orthorhombic AgAu₂Sn₂ (space group Immm) by r²SCAN => volume 22.6 Å³/atom
rhombohedral SrPt₄Ga₂Al (space group R-3m) by r²SCAN => volume 18.2 Å³/atom
orthorhombic MgIn₄Sn₃ (space group Immm) by r²SCAN => volume 26.4 Å³/atom
TiTcRhGe (space group F-43m) by r²SCAN => volume 14.0 Å³/atom
rhombohedral K₄Pr₃NpS₈ (space group R-3m) by r2SCAN+rVV10 => volume 27.7 Å³/atom
monoclinic SrSn₃S₄ (space group Pm) by r2SCAN+rVV10 => volume 24.9 Å³/atom
hexagonal V₄ZnAlN₂ (space group P-6m2) by r²SCAN => volume 11.6 Å³/atom
C5H7N3OS (space group P-1) by r2SCAN+rVV10 => volume 9.6 Å³/atom; vs measured: volume 10.35 Å³/atom (293 K, diffraction)
monoclinic Ca₅Ge₂N₆ (space group C2/m) by r²SCAN => volume 14.9 Å³/atom
TiTaP (space group Pnma) by r²SCAN => volume 15.4 Å³/atom
triclinic C₁₃H₁₆N₄O₇ (space group P-1) by r2SCAN+rVV10 => volume 8.9 Å³/atom
monoclinic BaCuZnP₂ (space group C2/m) by r²SCAN => volume 21.8 Å³/atom
orthorhombic UReB₄ (space group Pbam) by r²SCAN => volume 10.3 Å³/atom
triclinic MnH₂Br₄ (space group P-1) by r2SCAN+U+rVV10 => volume 23.4 Å³/atom
orthorhombic CoIn₂IO₈ (space group Cmmm) by r²SCAN => volume 11.9 Å³/atom
tetragonal Ba₂HI₂F (space group P-4m2) by r2SCAN+rVV10 => volume 28.4 Å³/atom